DFT results

DFT-r2SCAN predicts that Co6AlGe (No. 123) has an unscreened Drude plasma frequency ħω_p of 5.29 eV, an unscreened plasma energy (minimum over polarisation directions) of 5.22 eV, an energy of the lowest plasmon mode of 19.10 eV, a −ε′/ε″ (633 nm) of 0.26, a percentage of solar radiation absorbed by an opaque slab of 38 % and a luminous transmittance T_lum for a 10 nm thin film of 27 %.
DFT-r2SCAN predicts that Sr2AgZn3Sn4 (No. 115) has an unscreened Drude plasma frequency ħω_p of 4.27 eV, an unscreened plasma energy (minimum over polarisation directions) of 2.46 eV, an energy of the lowest plasmon mode of 12.23 eV, a percentage of solar radiation absorbed by an opaque slab of 42 %, a luminous transmittance T_lum for a 10 nm thin film of 21 % and an energy width ΔE of the hyperbolic window of 0.03 eV.
DFT-r2SCAN predicts that MgSn3 (No. 194) has an unscreened Drude plasma frequency ħω_p of 7.90 eV, an unscreened plasma energy (minimum over polarisation directions) of 7.68 eV, an energy of the lowest plasmon mode of 13.22 eV, a −ε′/ε″ (633 nm) of 1.4, a percentage of solar radiation absorbed by an opaque slab of 14 % and a luminous transmittance T_lum for a 10 nm thin film of 11 %.
DFT-r2SCAN predicts that Sc2VRu3 (No. 65) has an unscreened Drude plasma frequency ħω_p of 4.89 eV, an unscreened plasma energy (minimum over polarisation directions) of 4.59 eV, an energy of the lowest plasmon mode of 10.90 eV, a percentage of solar radiation absorbed by an opaque slab of 41 %, a luminous transmittance T_lum for a 10 nm thin film of 13 % and an energy width ΔE of the hyperbolic window of 0.00 eV.
DFT-r2SCAN predicts that Y6PdSe2S3 (No. 12) has an unscreened Drude plasma frequency ħω_p of 2.74 eV, an unscreened plasma energy (minimum over polarisation directions) of 2.11 eV, an energy of the lowest plasmon mode of 12.61 eV, a −ε′/ε″ (633 nm) of 0.72, a percentage of solar radiation absorbed by an opaque slab of 46 % and a luminous transmittance T_lum for a 10 nm thin film of 58 %.
r²SCAN+rVV10 gives BaYPdSe3 (No. 11) an unscreened Drude plasma frequency ħω_p of 1.52 eV, an unscreened plasma energy (minimum over polarisation directions) of 0.34 eV, an energy of the lowest plasmon mode of 1.00 eV, a transparency window width above the plasmon energy of 0.28 eV, a percentage of solar radiation absorbed by an opaque slab of 75 % and a luminous transmittance T_lum for a 10 nm thin film of 68 %.
DFT-r2SCAN gives Zr3Rh2PtZn3 (No. 189) an unscreened Drude plasma frequency ħω_p of 3.42 eV, an unscreened plasma energy (minimum over polarisation directions) of 2.80 eV, an energy of the lowest plasmon mode of 13.33 eV, a percentage of solar radiation absorbed by an opaque slab of 40 %, a luminous transmittance T_lum for a 10 nm thin film of 20 % and an energy width ΔE of the hyperbolic window of 0.00 eV.
DFT-r2SCAN predicts that Sc2IrPt (No. 225) has an unscreened Drude plasma frequency ħω_p of 6.51 eV, an energy of the lowest plasmon mode of 12.15 eV, a −ε′/ε″ (633 nm) of 1.1, a percentage of solar radiation absorbed by an opaque slab of 35 %, a luminous transmittance T_lum for a 10 nm thin film of 55 % and an absorptive part ε_2 of the interband dielectric function averaged from 800 to 2500 nm of 28.
DFT-r2SCAN gives Zr2Pd9Sb (P4/mmm) an unscreened Drude plasma frequency ħω_p of 2.50 eV, an unscreened plasma energy (minimum over polarisation directions) of 1.51 eV, a percentage of solar radiation absorbed by an opaque slab of 42 %, a luminous transmittance T_lum for a 10 nm thin film of 11 %, an energy width ΔE of the hyperbolic window of 0.00 eV and an absorptive part ε_2 of the interband dielectric function averaged from 800 to 2500 nm of 32.
DFT-r2SCAN predicts that Nd2Ir7 (No. 166) has an unscreened Drude plasma frequency ħω_p of 3.05 eV, an unscreened plasma energy (minimum over polarisation directions) of 2.60 eV, an energy of the lowest plasmon mode of 14.85 eV, a −ε′/ε″ (633 nm) of 0.25, a percentage of solar radiation absorbed by an opaque slab of 34 % and a luminous transmittance T_lum for a 10 nm thin film of 15 %.
DFT-r2SCAN gives Co5Ga3 (No. 65) an unscreened Drude plasma frequency ħω_p of 4.84 eV, an unscreened plasma energy (minimum over polarisation directions) of 4.54 eV, an energy of the lowest plasmon mode of 18.26 eV, a −ε′/ε″ (633 nm) of 0.35, a percentage of solar radiation absorbed by an opaque slab of 40 % and a luminous transmittance T_lum for a 10 nm thin film of 32 %.
DFT-r2SCAN gives Y2Ag3SnSe6 (No. 12) an unscreened Drude plasma frequency ħω_p of 1.84 eV, an unscreened plasma energy (minimum over polarisation directions) of 1.33 eV, an energy of the lowest plasmon mode of 14.99 eV, an onset of interband transitions of 0.50 eV, a percentage of solar radiation absorbed by an opaque slab of 70 % and a luminous transmittance T_lum for a 10 nm thin film of 56 %.
DFT-r2SCAN predicts that V6NiPd (Pm-3) has an unscreened Drude plasma frequency ħω_p of 2.42 eV, an unscreened plasma energy (minimum over polarisation directions) of 2.17 eV, an energy of the lowest plasmon mode of 11.15 eV, a −ε′/ε″ (633 nm) of 0.38, a percentage of solar radiation absorbed by an opaque slab of 33 % and a luminous transmittance T_lum for a 10 nm thin film of 14 %.
DFT-r2SCAN gives Ti3MnIr2 (P4/mmm) an unscreened Drude plasma frequency ħω_p of 3.87 eV, an unscreened plasma energy (minimum over polarisation directions) of 2.56 eV, an energy of the lowest plasmon mode of 13.27 eV, a percentage of solar radiation absorbed by an opaque slab of 43 %, a luminous transmittance T_lum for a 10 nm thin film of 14 % and an energy width ΔE of the hyperbolic window of 0.00 eV.
r²SCAN+rVV10 predicts that TiSe2 (R-3m) has an unscreened Drude plasma frequency ħω_p of 1.79 eV, an unscreened plasma energy (minimum over polarisation directions) of 0.62 eV, an energy of the lowest plasmon mode of 6.83 eV, a −ε′/ε″ (633 nm) of 0.12, a percentage of solar radiation absorbed by an opaque slab of 59 % and a luminous transmittance T_lum for a 10 nm thin film of 59 %. In experiments on TiSe2 (P-3m1), the plasma energy is 0.992 eV (single crystal, in the basal plane, 300 K, Drude-Lorentz fit to infrared reflectance).
DFT-r2SCAN predicts that Ca2Zn4Ga3Sn (P-4m2) has an unscreened Drude plasma frequency ħω_p of 5.64 eV, an unscreened plasma energy (minimum over polarisation directions) of 4.70 eV, an energy of the lowest plasmon mode of 12.83 eV, a percentage of solar radiation absorbed by an opaque slab of 39 %, a luminous transmittance T_lum for a 10 nm thin film of 19 % and an energy width ΔE of the hyperbolic window of 0.00 eV.